Compound, Space group, Case, Method, Remark, Result, experiment
Au5Cu3Sn8, C2/m, -1.5% biaxial strain in the (001) plane, r²SCAN, -, N(E) within ~0.4 eV of E_F 0.333 states/eV per atom; E_strained − E_unstrained 3.924 meV atom⁻¹; half-trace of the in-plane stress tensor (compression negative) -1.843 GPa, -
Co3NiSi8, "Cmmm, orthorhombic", -0.8% biaxial strain in the (010) plane, CHGNet 0.3.0 (machine-learned potential), -, volume 13 Å³ per atom, -
TaScMg2, "Pmm2, orthorhombic", +2.4% biaxial strain in the (001) plane, r²SCAN, -, N(E) within ~0.2 eV of E_F 0.863 states/eV per atom, -
Al3Cu2AgO6, "C2/m, monoclinic", "-1.5% biaxial strain in the (001) plane, other dimensions held", revPBE+D3(BJ), -, directional harmonic mean hole mass ⟨1/m_h*⟩⁻¹ 1.391 m_e, -
MoWSe2Te2, "P3m1, trigonal", +0.8% uniaxial strain along [1-100], rev-vdW-DF2, doubtful: the gap is so narrow that the bands may be crossed or inverted, computed min. direct gap 0.587 eV, -
Ru2PrSi2, "I4/mmm, tetragonal", -, GGA-PBE, -, volume 17 Å³ per atom, -
Ga2TaNbO8, I-4m2, -, MACE-MPA-0 (machine-learned potential), -, frequency of the lowest Γ-point optical mode (negative values denote imaginary frequencies) 128.0 cm⁻¹, -
ZrGeO4, I41/a, -, GGA-PBE, -, theoretical density 5.863 g/cm³; average nearest-neighbor distance ⟨d_NN⟩ 1.855 Å; cell parameter a 4.913 Å; lattice parameter c 10.70 Å; mean Zr-site bond distance (CN = 8) 2.224 Å, "a = 4.866, c = 10.55 Å (diffraction)"
gamma′-AlNi3, "Pm-3m, cubic", -, r²SCAN, -, total magnetic moment per atom 0.2 μB per atom, saturation moment per atom 0.0575 μB (L12)
TiSi2GeO8, P-1, at 8 GPa, PBE0, -, computed min. direct gap 4.306 eV, -
PbF2, -, two-dimensional crystal, HSE06@PBE, -, IP 8.1 eV, -
MoWS2Se2, "P3m1, trigonal", +2% uniaxial strain along [11-20], GFN1-xTB (tight binding), -, E_strained − E_unstrained 3.390 meV atom⁻¹; applied uniaxial stress (σ > 0 for tension) 2.905 GPa, -